formula & symmetry & case & method & remark & result & experiment \\
\hline
Co$_3$Ga$_2$Mn & P-3m1 & - & DFT (r2SCAN) & - & lattice constant a 4.027 Å; c-axis lattice parameter 9.897 Å; ρ 8.871 g/cc; mean nearest-neighbor separation 2.433 Å; minimum first-shell distance around Co 2.407 Å; longest Co bond length in the first coordination shell 2.842 Å & - \\
Cu$_2$HfSe$_3$ & C2/m & - & DFT (PBEsol) & - & calculated minimum direct band gap 0.559 eV & - \\
CdPb$_4$S$_5$ & I4/mmm & under uniaxial strain of +2% in the [100] direction & PET-OMAD-S (machine-learned potential) & - & cell volume per atom 24.9 A^3/atom & - \\
BNi$_2$Rh$_4$Ti$_2$ & I4/mmm & under uniaxial strain of +1% in the [110] direction & DFT (PBEsol) & - & near-Fermi-level density of states (DOS, window half-width ≈ 0.2 eV) 0.649 states/eV per atom; E$_{strained}$ − E$_{unstrained}$ 0.971 meV per atom; σ (uniaxial, tension positive) 2.438 GPa & - \\
SrH2F4 & Fddd & on the lattice of CaH2F4 & GLLB-SC & - & electron effective mass 0.61 mₑ & - \\
Ge3Si3N8 & R3 & +1.5% uniaxial strain along [0001] & GLLB-SC & - & electron effective mass 0.34 mₑ & - \\
SeV & P6$_3$/mmc & -2.4% biaxial strain parallel to (10-10) & DFT-LDA & not the ground state & calculated band gap 0.00 eV & - \\
H$_6$MnNaRb & F-43m & - & rSCAN & - & highest spin moment of any atom 3.053 μ_B & - \\
Al$_6$CuIr$_3$ & P3m1 & - & v2-sregTM & - & near-Fermi-level density of states (DOS, window half-width ≈ 0.2 eV) 0.402 states/eV per atom & - \\
Ca$_7$Ni$_4$Sr & P1 & +3% biaxial strain parallel to (100) & MACE-MPA-0 (machine-learned potential) & - & cell volume per atom 31.0 A^3/atom & - \\
CdMg$_4$O$_5$ & I4/mmm & - & DFT (r2SCAN) & - & ΔH$_f$ -2.59 eV per atom & - \\
GeSnTaZr & P3m1 & - & OFR2 & - & cell volume per atom 20.8 A^3/atom & - \\
S$_6$TaW$_2$ & Cm & under uniaxial strain of +1.6% in the [010] direction & rev-vdW-DF2 & - & near-Fermi-level density of states (DOS, window half-width ≈ 0.2 eV) 0.316 states/eV per atom; E$_{strained}$ − E$_{unstrained}$ 2.788 meV per atom; σ (uniaxial, tension positive) 3.168 GPa & - \\
AuHfMn & I4mm & - & PET-OMat-S (machine-learned potential) & not the ground state & cell volume per atom 17.4 A^3/atom & - \\
ferroelectric LiTaO3 & R3c & -1% uniaxial strain along [1-100] & PET-OMAD-S (machine-learned potential) & - & cell volume per atom 10.4 A^3/atom & unstrained LiTaO3 (R3c): volume 10.56 Å³/atom (diffraction) \\
Al3As2Sb & P31m & on the lattice of Ga3As2Sb & hybrid DFT (HSE06) & - & calculated minimum direct band gap 1.591 eV & - \\
C4F6 & R-3m & - & HSE06+D3 & - & cell volume per atom 13.9 A^3/atom & - \\
S$_5$Se$_3$Sn$_2$TiV & Pm & - & rev-vdW-DF2 & - & net magnetization 0.08 Bohr magnetons per atom & - \\
Cd$_4$La$_3$Pd$_4$ & Immm & - & r²SCAN+D3(BJ)-ATM+SOC & - & near-Fermi-level density of states (DOS, window half-width ≈ 0.4 eV) 0.555 states/eV per atom & - \\
double perovskite MnNiO$_6$Sc$_2$ & - & - & DFT (PBEsol) & - & net magnetization 0.50 Bohr magnetons per atom & - \\
AuInNi$_2$Sn$_4$ & P-3m1 & +0.5% biaxial strain parallel to (11-20) & DFT (r2SCAN) & - & near-Fermi-level density of states (DOS, window half-width ≈ 0.2 eV) 0.401 states/eV per atom; E$_{strained}$ − E$_{unstrained}$ 0.458 meV per atom; average in-plane normal stress (+ tensile, − compressive) 0.706 GPa & - \\
CdMnSe$_2$ & Cm & +1.6% (001) biaxial strain, out-of-plane dimension fixed & DFT (r2SCAN) & - & electron effective mass 0.16 mₑ & - \\
CMg$_2$NTi$_4$ & P-3m1 & - & DFT-LDA & - & near-Fermi-level density of states (DOS, window half-width ≈ 0.2 eV) 0.746 states/eV per atom & - \\
Ba$_2$CuF$_2$O$_2$ & I4/mmm & at 2 GPa & DFT (PBEsol) & - & cell volume per atom 15.3 A^3/atom & - \\
Ni$_8$P$_2$Sb & C2/m & - & optPBE-vdW & - & cell volume per atom 12.4 A^3/atom & - \\
Ba$_3$Ga$_2$O$_6$ & I4/mmm & at 5 GPa & DFT (r2SCAN) & - & calculated band gap 1.50 eV & - \\
Sn3Pb3S2Te4 & Pm & +1% uniaxial strain along [100] & PET-OMat-S (machine-learned potential) & - & cell volume per atom 32.0 A^3/atom & - \\
GeMnZr & I4/mmm & under uniaxial strain of +0.75% in the [001] direction & BEEF-vdW & - & net magnetization 0.67 Bohr magnetons per atom & - \\
C$_{18}$H$_4$F$_4$N$_4$S$_4$ & P-1 & at 2 GPa & rVV10 & - & harmonic mean of the directional hole effective masses 1.479 mₑ & - \\
FeSbTi & P6$_3$mc & - & DFT (r2SCAN) & doubtful & cell volume per atom 17.3 A^3/atom & - \\
C$_{10}$H$_{10}$Cl$_2$HgN$_6$O$_2$ & P-1 & at 6 GPa & r²SCAN+rVV10 & - & harmonic mean of the directional hole effective masses 1.325 mₑ & - \\
C$_2$FeLa & Cc & - & PET-OMat-S (machine-learned potential) & - & lowest zone-center optical phonon frequency (negative if imaginary) 97.48 cm⁻¹ & - \\